According to PET-MAD-S 1.6 (machine-learned potential), rhombohedral LiPbF$_{3}$ (lithium lead fluoride) (R3m) has a volume of 12.2 Å³/atom. At the mBEEF level, rhombohedral ordered PbGe$_{0.6}$Si$_{0.4}$ (R3m) (remark: doubtful: it includes the strain energy of another functional's geometry) shows a formation energy of 0.29 eV/atom. At the GGA-PBEsol level, ZnGa2SiAs4 (I-42m) (-1% biaxial strain in the (100) plane) shows a lowest optical phonon at the zone centre (negative if imaginary) of 71.30 cm⁻¹. At the r²SCAN level, ScSbSe (P4/nmm) (+1.5% uniaxial strain along [001]) shows a lowest optical phonon at the zone centre (negative if imaginary) of 48.11 cm⁻¹. According to r²SCAN, tetragonal Ba$_{2}$TiTaO$_{6}$ (barium titanium tantalum oxide) (P4/mmm) has a density of 7.465 g/cm³, a mean distance to the nearest neighbour of 2.173 Å, a lattice constant a of 4.052 Å, a lattice constant c of 8.122 Å and a mean distance from the Ti site to its 6 nearest neighbours of 2.036 Å. At the RPA@r2SCAN level, hexagonal KLaO$_{2}$ (potassium lanthanum oxide) (P6$_{3}$/mmc) shows a formation energy of -2.82 eV/atom. At the HLE17 level, tetragonal ZnAl$_{2}$SnN$_{4}$ (zinc aluminum tin nitride) (I-4) shows a calculated band gap of 2.27 eV. At the GGA-PBEsol level, cubic Nb-W compound NbW (Fd-3m) shows a calculated band gap of 0.00 eV. At the r²SCAN level, 1T-PdSe$_{2}$ ([0001]–[1-100] shear strain: +1.5%) shows a mean distance to the nearest neighbour of 2.527 Å, a shortest distance from Pd to its first shell of neighbours of 2.527 Å and a longest distance from Pd to its first shell of neighbours of 2.528 Å. At the Stillinger-Weber (force field) level, orthorhombic ordered Cd$_{0.75}$Hg$_{0.25}$Te (Pmm2) shows a volume of 33.9 Å³/atom. According to HSE, Ti2GeN (R-3m) has a volume of 12.8 Å³/atom. According to BLYP, tetragonal NbSiSb (P4/nmm) has a density of states within about 0.2 eV of the Fermi level of 0.233 states/eV per atom. At the HSE level, tetragonal CaRuN (calcium ruthenium nitride) (P4$_{2}$/mmc) shows a lowest optical phonon at the zone centre (negative if imaginary) of 110.4 cm⁻¹. According to HSE12s, tetragonal CaYSb (calcium yttrium antimonide) (P4/nmm) (constrained to the CaScSb lattice) has a density of states within about 0.2 eV of the Fermi level of 0.287 states/eV per atom. At the GGA-PBEsol level, rhombohedral InGa$_{4}$N$_{3}$As$_{2}$ (R3m) shows a formation energy of -0.10 eV/atom. According to GGA-PBEsol, rhombohedral Na$_{2}$TlInF$_{6}$ (sodium thallium indium fluoride) (R3) has a calculated band gap of 3.85 eV. At the HISS+SOC level, HfZr2N2 (Immm) shows a calculated band gap of 0.00 eV. According to GGA-PBEsol, PdAuNiSn2 (P3m1) (+1% biaxial strain in the (10-10) plane, other dimensions held) (remark: without LO-TO splitting) has a highest zone-center phonon of 205 cm-1. According to GGA-PBEsol, monoclinic BaAgAuSiSe$_{4}$ (C2) has a bulk modulus of 36 GPa. At the r2SCAN+D3(BJ) level, trigonal Zr$_{3}$SSe$_{5}$ (P3m1) shows a volume of 25.1 Å³/atom. According to rVV10, trigonal HgF$_{2}$ (mercury fluoride) (P3m1) has a volume of 14.8 Å³/atom. In experiments on HgF2 (Fm-3m), the volume is 14.17 Å³/atom (diffraction). At the GGA-PBEsol level, trigonal ordered In$_{0.5}$Al$_{0.5}$N (P3m1) (+1.5% strain along [0001], no Poisson relaxation) shows a mean distance to the nearest neighbour of 1.965 Å, a shortest distance from Al to its first shell of neighbours of 1.881 Å and a longest distance from Al to its first shell of neighbours of 1.991 Å. At the HSE level, trigonal KPbTlBr$_{6}$ (potassium lead thallium bromide) (P312) shows an electron effective mass of 0.96 m_e. According to r²SCAN, NaAgSe (P63/mmc) has a calculated smallest direct gap of 0.232 eV.